Simulation summary

[DFT-PBEsol] AgBi2In8 in #12: lattice parameter a = 16.66 Å, b-axis lattice constant = 5.080 Å, unit cell dimension c = 6.934 Å, ρ = 8.433 g cm⁻³, nearest-neighbor distance averaged over all atoms = 3.072 Å, ∠(a, c) of the conventional cell = 104.2 deg
[DFT-PBEsol] CoFeNi10Pd4 in #12, uniaxial strain ∥ [010]: +0.5%: lattice parameter a = 5.517 Å, b-axis lattice constant = 15.07 Å, unit cell dimension c = 5.094 Å, ρ = 9.952 g cm⁻³, nearest-neighbor distance averaged over all atoms = 2.458 Å, shortest Ni nearest-neighbour distance = 2.427 Å
[hybrid DFT (HSE06)] m-LaNbO4: lattice parameter a = 7.407 Å, b-axis lattice constant = 11.57 Å, unit cell dimension c = 5.243 Å, ρ = 5.872 g cm⁻³, nearest-neighbor distance averaged over all atoms = 1.961 Å, ∠(a, c) of the conventional cell = 131.9 deg; vs lab value: a = 7.358, b = 11.538, c = 5.213 Å (single crystal, single-crystal X-ray diffraction, on the paper's own axes), density 5.906 g/cm³ (monoclinic, powder, X-ray density, XRD unit cell)
[DFT (r2SCAN)] B8 AlAs: lattice parameter a = 3.761 Å, unit cell dimension c = 5.901 Å, ρ = 4.681 g cm⁻³, nearest-neighbor distance averaged over all atoms = 2.625 Å, shortest Al nearest-neighbour distance = 2.625 Å, maximum distance from Al to its first-shell neighbors = 2.625 Å; vs lab value: AlAs (F-43m): density 3.79 g/cm³ (298 K)
[DFT-PBEsol] Co6PdPt in #123, uniaxial strain ∥ [110]: +1.2%: lattice parameter a = 3.622 Å, unit cell dimension c = 7.137 Å, ρ = 11.62 g cm⁻³, nearest-neighbor distance averaged over all atoms = 2.539 Å, shortest Pt nearest-neighbour distance = 2.546 Å, maximum distance from Pt to its first-shell neighbors = 2.576 Å
[DFT (r2SCAN)] Co3Ni3W2 in #155: lattice parameter a = 6.701 Å, unit cell dimension c = 7.187 Å, ρ = 12.85 g cm⁻³, nearest-neighbor distance averaged over all atoms = 2.346 Å, shortest Co nearest-neighbour distance = 2.295 Å, maximum distance from Co to its first-shell neighbors = 2.538 Å
[DFT (r2SCAN)] V3PtB4 in Pmmm, -3% biaxial strain in the (001) plane: lattice parameter a = 2.886 Å, b-axis lattice constant = 3.015 Å, unit cell dimension c = 8.438 Å, ρ = 8.844 g cm⁻³, nearest-neighbor distance averaged over all atoms = 1.990 Å, shortest Pt nearest-neighbour distance = 2.411 Å
[DFT (r2SCAN)] ZnInF6 in R-3: lattice parameter a = 5.107 Å, unit cell dimension c = 14.00 Å, ρ = 4.634 g cm⁻³, nearest-neighbor distance averaged over all atoms = 1.955 Å, shortest In nearest-neighbour distance = 2.074 Å, maximum distance from In to its first-shell neighbors = 2.074 Å
[DFT (r2SCAN)] CoHfSi in #62: lattice parameter a = 6.360 Å, b-axis lattice constant = 3.811 Å, unit cell dimension c = 7.016 Å, ρ = 10.37 g cm⁻³, nearest-neighbor distance averaged over all atoms = 2.441 Å, shortest Co nearest-neighbour distance = 2.312 Å
[DFT (r2SCAN)] Cd3Mg4MnS4Te4 in #8: lattice parameter a = 14.03 Å, b-axis lattice constant = 8.699 Å, unit cell dimension c = 10.21 Å, ρ = 4.125 g cm⁻³, nearest-neighbor distance averaged over all atoms = 2.556 Å, ∠(a, c) of the conventional cell = 133.2 deg
[DFT (r2SCAN)] Ge4S2SeTe in #123: lattice parameter a = 3.978 Å, unit cell dimension c = 11.22 Å, ρ = 5.250 g cm⁻³, nearest-neighbor distance averaged over all atoms = 2.760 Å
[DFT (r2SCAN)] V4Mo3Ru2 in P-3m1, at 8 GPa: lattice parameter a = 4.249 Å, unit cell dimension c = 7.858 Å, ρ = 9.379 g cm⁻³, nearest-neighbor distance averaged over all atoms = 2.579 Å, shortest Ru nearest-neighbour distance = 2.555 Å, maximum distance from Ru to its first-shell neighbors = 3.016 Å
[DFT (r2SCAN)] AsGa5InSb5 in #156, uniaxial strain ∥ [0001]: -1.2%: lattice parameter a = 4.346 Å, unit cell dimension c = 20.96 Å, ρ = 5.556 g cm⁻³, nearest-neighbor distance averaged over all atoms = 2.607 Å, shortest Sb nearest-neighbour distance = 2.636 Å, maximum distance from Sb to its first-shell neighbors = 2.818 Å
[DFT-PBEsol] Li2Rb2Te4Zr in #21: lattice parameter a = 6.585 Å, b-axis lattice constant = 14.39 Å, unit cell dimension c = 6.571 Å, ρ = 4.195 g cm⁻³, nearest-neighbor distance averaged over all atoms = 2.983 Å
[r2SCAN+D3(BJ)] Mo2Re2S5Se2Te in #6: lattice parameter a = 5.587 Å, b-axis lattice constant = 3.218 Å, unit cell dimension c = 12.87 Å, ρ = 7.250 g cm⁻³, nearest-neighbor distance averaged over all atoms = 2.423 Å, ∠(a, c) of the conventional cell = 90.87 deg
[DFT (r2SCAN)] rock-salt SeSn in #225, at 2 GPa: lattice parameter a = 5.947 Å, ρ = 6.244 g cm⁻³, nearest-neighbor distance averaged over all atoms = 2.973 Å; vs lab value: SeSn (halite, Fm-3m) at ambient pressure: a = 6.02 Å (298 K); SeSn (orthorhombic distorted rock salt, Pnma) at ambient pressure: density 6.18 g/cm³ (300 K)
[DFT (r2SCAN)] Cu2SiY in #63: lattice parameter a = 3.986 Å, b-axis lattice constant = 10.06 Å, unit cell dimension c = 6.489 Å, ρ = 6.232 g cm⁻³, nearest-neighbor distance averaged over all atoms = 2.563 Å
[r2SCAN+D3(BJ)] S9TaTeW4 in #160: lattice parameter a = 3.235 Å, unit cell dimension c = 93.29 Å, ρ = 7.851 g cm⁻³, nearest-neighbor distance averaged over all atoms = 2.440 Å
[HSE06+D3] C4H10N4O2 in #2: lattice parameter a = 5.031 Å, b-axis lattice constant = 7.881 Å, unit cell dimension c = 8.973 Å, ρ = 1.461 g cm⁻³, nearest-neighbor distance averaged over all atoms = 1.085 Å, shortest N nearest-neighbour distance = 1.006 Å; vs lab value: a = 5.112, b = 7.944, c = 9.247 Å (295 K, X-ray diffraction, on the paper's own axes)
[DFT (r2SCAN)] Ag12Bi3Sn in #123 (remark: doubtful: the k-mesh, or the interpolation on it, may be too coarse): lattice parameter a = 4.355 Å, unit cell dimension c = 16.90 Å
[DFT (r2SCAN)] AlCo2GaMn2Pd2 in #115: lattice parameter a = 4.205 Å, unit cell dimension c = 5.981 Å, ρ = 8.436 g cm⁻³, nearest-neighbor distance averaged over all atoms = 2.576 Å
[DFT-PBEsol] GeNi2Si in #129: lattice parameter a = 3.182 Å, unit cell dimension c = 9.535 Å, ρ = 7.502 g cm⁻³, nearest-neighbor distance averaged over all atoms = 2.324 Å, shortest Ge nearest-neighbour distance = 2.392 Å, maximum distance from Ge to its first-shell neighbors = 2.774 Å
[HSE06+D3] CH6N4O4 in P21/c, at 2 GPa: lattice parameter a = 3.512 Å, b-axis lattice constant = 13.46 Å, unit cell dimension c = 10.53 Å, ρ = 1.883 g cm⁻³, nearest-neighbor distance averaged over all atoms = 1.122 Å, shortest O nearest-neighbour distance = 1.247 Å; vs lab value: CH6N4O4 (P21/c): a = 3.701, b = 13.875 Å (single crystal, 296 K, single-crystal X-ray diffraction, on the paper's own axes)
[DFT-PBEsol] Al2FeRh3 in #123, biaxially strained by -0.8% in the (001) plane: lattice parameter a = 2.931 Å, unit cell dimension c = 9.057 Å, ρ = 8.933 g cm⁻³, nearest-neighbor distance averaged over all atoms = 2.551 Å, shortest Al nearest-neighbour distance = 2.538 Å, maximum distance from Al to its first-shell neighbors = 2.571 Å
[DFT-PBEsol] Co4GeSiY2 in #38, spins antiparallel between neighbouring (100) planes: lattice parameter a = 3.807 Å, b-axis lattice constant = 3.885 Å, unit cell dimension c = 16.48 Å, ρ = 7.007 g cm⁻³, nearest-neighbor distance averaged over all atoms = 2.413 Å
[DFT (r2SCAN)] Hf3InP in #63: lattice parameter a = 3.591 Å, b-axis lattice constant = 11.86 Å, unit cell dimension c = 9.735 Å, ρ = 10.92 g cm⁻³, nearest-neighbor distance averaged over all atoms = 2.590 Å, shortest Hf nearest-neighbour distance = 2.479 Å
[r2SCAN+rVV10] BrClGe in #12: lattice parameter a = 12.13 Å, b-axis lattice constant = 3.902 Å, unit cell dimension c = 7.395 Å, ρ = 3.623 g cm⁻³, nearest-neighbor distance averaged over all atoms = 2.465 Å, ∠(a, c) of the conventional cell = 100.2 deg
[hybrid DFT (HSE06)] Ca3GeO in #74, uniaxial strain ∥ [010]: +0.75%: lattice parameter a = 6.658 Å, b-axis lattice constant = 9.500 Å, unit cell dimension c = 6.677 Å, ρ = 3.285 g cm⁻³, nearest-neighbor distance averaged over all atoms = 2.518 Å, shortest Ca nearest-neighbour distance = 2.363 Å; vs lab value: Ca3GeO (Imma): a = 6.69, b = 9.45, c = 6.69 Å (powder X-ray diffraction, on the paper's own axes)
[HSE06+D3] Al3Ga5Se5Te3 in #156, at 2 GPa: lattice parameter a = 3.828 Å, unit cell dimension c = 32.08 Å, ρ = 4.924 g cm⁻³, nearest-neighbor distance averaged over all atoms = 2.480 Å, shortest Te nearest-neighbour distance = 2.591 Å, maximum distance from Te to its first-shell neighbors = 2.593 Å
[DFT (r2SCAN)] Ba2AuN in R-3m: lattice parameter a = 4.065 Å, unit cell dimension c = 23.65 Å, ρ = 7.150 g cm⁻³, nearest-neighbor distance averaged over all atoms = 2.933 Å, shortest Au–X distance (X any atom) = 3.395 Å
[DFT (r2SCAN)] Ti2Si2MoC5 in P3m1, P3m1 order with 25% unlike pairs: lattice parameter a = 3.191 Å, unit cell dimension c = 13.57 Å, ρ = 4.273 g cm⁻³, nearest-neighbor distance averaged over all atoms = 1.939 Å
[rVV10] C31H19N3 in #9: lattice parameter a = 16.56 Å, b-axis lattice constant = 14.05 Å, unit cell dimension c = 9.120 Å, ρ = 1.364 g cm⁻³, nearest-neighbor distance averaged over all atoms = 1.169 Å, ∠(a, c) of the conventional cell = 95.69 deg